AgAlO2 (P63/mmc, no. 194), +1% biaxial strain in the (0001) plane by GW (G0W0@PBEsol) -> theoretical minimum direct energy gap 3.753 eV
TiO2-II (Pbcn), +1.5% biaxial strain in the (010) plane by vdW-DF-cx -> theoretical minimum direct energy gap 2.528 eV; vs measured: unstrained TiO2 (anatase, I41/amd): smallest direct gap = 3.5 eV
ordered Mg0.6Zn0.4O (R-3m, no. 166), at 2 GPa by DFT-HSE06 -> theoretical minimum direct energy gap 4.078 eV
ordered Rb0.5K0.5MgF3 (P4/mmm, no. 123), -0.8% biaxial strain in the (001) plane by HSE06@PBE -> theoretical minimum direct energy gap 9.847 eV
NaBiSSe (I41md, no. 109), -1.5% biaxial strain in the (110) plane, other dimensions held by TPSS -> theoretical minimum direct energy gap 0.903 eV
RuIn3 (P42/mnm, no. 136), +3% uniaxial strain along [110] by HSE06@PBE -> theoretical minimum direct energy gap 0.921 eV
CsGeCl3 (Pm-3m, no. 221), on the lattice of CsGeBr3 by HSE06@PBE -> theoretical minimum direct energy gap 2.180 eV
GaAl5As6 (Cm, no. 8) by HSE06@PBE -> theoretical minimum direct energy gap 2.220 eV
CsH2AsO4 (P21/m, no. 11), +1% uniaxial strain along [100], other dimensions held by HSE06@PBE -> theoretical minimum direct energy gap 5.762 eV
cubic zinc blende AlN, on the lattice of GaN by DFT-HSE06 -> theoretical minimum direct energy gap 4.450 eV; vs measured: AlN (F-43m): smallest direct gap = 5.93 eV (film, spectroscopic ellipsometry)
ZrGeO4 (Cmmm, no. 65) by GW (G0W0@PBE) -> theoretical minimum direct energy gap 2.821 eV
ordered CdSe0.5Te0.5 (P3m1, no. 156), -1.6% biaxial strain in the (0001) plane by DFT-PBEsol (remark: doubtful: the gap is so narrow that the bands may be crossed or inverted) -> theoretical minimum direct energy gap 0.124 eV
Zr3Sn3N8 (R3, no. 146) by DFT-PBEsol -> theoretical minimum direct energy gap 1.191 eV
InB2N3 (P3m1), -2.4% uniaxial strain along [0001] by TASK -> theoretical minimum direct energy gap 0.723 eV
lonsdaleite (C) (P63/mmc, no. 194) by DFT-PBEsol -> theoretical minimum direct energy gap 4.904 eV; vs measured: C (diamond, Fd-3m): smallest direct gap = 7.4 eV (single crystal, 300 K, type IIa, optical)
AgGaS2 (R3m, no. 160) by mBJ -> theoretical minimum direct energy gap 1.953 eV; vs measured: AgGaS2 (I-42d): band gap = 2.7 eV (300 K, thermal gap)